| Compound | Space group | System | Theory | Remark | Result | expt. |
|---|---|---|---|---|---|---|
| MgCd₂ZnO₄ | R3m | - | DFT (PBEsol) | without LO-TO splitting | highest-frequency Γ mode without LO–TO splitting 599 cm-1 | - |
| PtNi₅ | P2/m | - | WC | - | DOS near E_F (about ±0.2 eV) 1.693 states/eV per atom; spin polarisation in the vicinity of the Fermi level -73.58 %; largest single-site spin moment (m_max) 0.737 μB | - |
| In₃GaNSb₃ | Amm2 | - | rSCAN | - | DOS near E_F (about ±0.2 eV) 0.207 states/eV per atom | - |
| HfAlC₂ | P4/mmm | - | TPSS | - | volume per atom 11.5 Å³ per atom | - |
| RuCuAl2 | P4/mmm | - | DFT (PBE) | - | volume per atom 13.5 Å³ per atom | - |
| InSe | - | sheet, +2.4% in-plane uniaxial strain perpendicular to the shortest lattice vector | r2SCAN meta-GGA | - | electron affinity 4.51 eV | - |
| Sb₂SeTe₂ | - | sheet, ε_biax = +0.5% in plane | DFT (PBEsol) | - | total energy per atom referenced to zero strain 0.213 meV atom⁻¹; avg. in-plane σ_2D (tension > 0) 0.402 N/m | - |
| CdMn2ZnTe4 | R3m | -0.8% uniaxial strain along [11-20] | DFT (PBE) | doubtful: the gap is so narrow that the bands may be inverted | directionally averaged hole effective mass (harmonic mean) 0.166 mₑ | - |
| Ta₃W₂C₅ | R3̄m | P = 6 GPa | DFT (PBEsol) | doubtful | DOS near E_F (about ±0.2 eV) 0.319 states/eV per atom | - |
| PbZnGeSe₄ | I4̄ | lattice parameters set to PbZnSiSe₄ values | HSE06@PBE | - | calculated minimum direct band gap 1.664 eV | - |
| TiNiAl₂ | I4/mmm | uniaxial strain ε = +4.5% along [001] | r2SCAN meta-GGA | - | DOS near E_F (about ±0.2 eV) 0.475 states/eV per atom; average Fermi velocity 3.680 10⁵ m/s; spin polarisation in the vicinity of the Fermi level 18.25 %; largest single-site spin moment (m_max) 1.130 μB | - |
| Bi2Te3-type In₂Te₃ | - | - | PBE+D3(BJ) | - | volume per atom 29.7 Å³ per atom | In2Te3 (F-43m): volume 35.18 Å³/atom (diffraction) |
| Ge₂SSe | P4/mmm | - | rev-vdW-DF2 | - | volume per atom 21.2 Å³ per atom | - |
| SnPt2S6 | P-31m | +1% biaxial strain in the (0001) plane | GLLB-SC | - | directionally averaged hole effective mass (harmonic mean) 0.735 mₑ | - |
| RuH3 | R-3c | - | DFT (PBE) | - | lattice constant a 4.360 Å; unit-cell parameter c 9.445 Å; density ρ 6.669 g/cm³; mean nearest-neighbour (NN) spacing 1.744 Å | - |
| Hg₃STe₂ | I4̄m2 | - | DFT (PBE) | - | compression modulus 38 GPa | - |
| Ta3Ir3Ge2Si | P-6 | - | MACE-MPA-0 (machine-learned potential) | - | formation energy -0.48 eV atom⁻¹ | - |
| Sb₂Te₃ | - | sheet, ε_biax = +1% in plane | PBE+D4 | - | ionization potential 4.97 eV | - |
| lonsdaleite (C) | P6₃/mmc | - | PBE0@PBE | - | calculated minimum direct band gap 6.990 eV | C (diamond, Fd-3m): smallest direct gap 7.3 eV (Γ25'v to Γ15c) |
| FePt | R3̄m | - | PET-OMat-S (machine-learned potential) | - | energy per atom referenced to the CsCl-type structure -69.77 meV atom⁻¹ | - |
| WMoS2Se2 | P-6m2 | at 2 GPa | optB88-vdW | - | volume per atom 19.1 Å³ per atom | - |
| WS₃ | P4̄2₁m | - | r2SCAN+rVV10 | - | calculated minimum direct band gap 1.289 eV | - |
| FePtPdNi | Pmmm | -3.6% equibiaxial strain in (001) | LDA (VWN) | - | calculated energy gap 0.00 eV | - |
| B2 RuAl | Pm3̄m | uniaxial strain ε = -2.4% along [110] | WC+SOC | - | DOS near E_F (about ±0.2 eV) 0.781 states/eV per atom; average Fermi velocity 5.494 10⁵ m/s | - |
| TlLiI2 | P4/mmm | - | MACE-MPA-0 (machine-learned potential) | - | lowest ω_opt(Γ) (< 0 if imaginary) -162.1 cm-1 | - |
| TaW | Cmmm | -1.2% equibiaxial strain in (100) | CHGNet 0.3.0 (machine-learned potential) | without LO-TO splitting | highest-frequency Γ mode without LO–TO splitting 105 cm-1 | - |
| Fe5Co4Pd | P4/mmm | -0.5% biaxial strain in the (001) plane | PET-OMat-S (machine-learned potential) | - | total energy per atom referenced to zero strain 0.295 meV atom⁻¹; half-trace of the in-plane stress tensor (compression negative) -0.793 GPa | - |
| Ca₃ScCoO₆ | R3̄c | - | PBE+U | - | lattice constant a 9.225 Å; unit-cell parameter c 10.58 Å | - |
| Ru₄GeSi₃ | R3 | - | r2SCAN meta-GGA | - | volume per atom 13.4 Å³ per atom | - |
| moschelite (HgI) | - | - | r2SCAN+D3(BJ) | - | lattice constant a 4.939 Å; unit-cell parameter c 11.77 Å; density ρ 7.576 g/cm³; mean nearest-neighbour (NN) spacing 2.696 Å; minimum first-shell distance around Hg 2.626 Å; largest Hg–ligand distance in the first coordination shell 2.767 Å | a = 4.92, c = 11.6 Å (moschelite), density 7.7 g/cm³ (tetragonal) |
| Si2CO2 | I-4m2 | - | PBE+D3(BJ) | doubtful | directionally averaged hole effective mass (harmonic mean) 1.013 mₑ; G_Hill 58.83 GPa; Hill-averaged Young's modulus 139.5 GPa; elastic constant C44 23.65 GPa; Poisson's ratio (Hill) 0.186 | - |
| SrAl₂Ag | P4/mmm | - | DFT (PBEsol) | - | DOS near E_F (about ±0.2 eV) 0.317 states/eV per atom; G_Hill 27.74 GPa; Hill-averaged Young's modulus 71.21 GPa; elastic constant C11 64.23 GPa; elastic constant C12 41.94 GPa; elastic constant C13 48.13 GPa | - |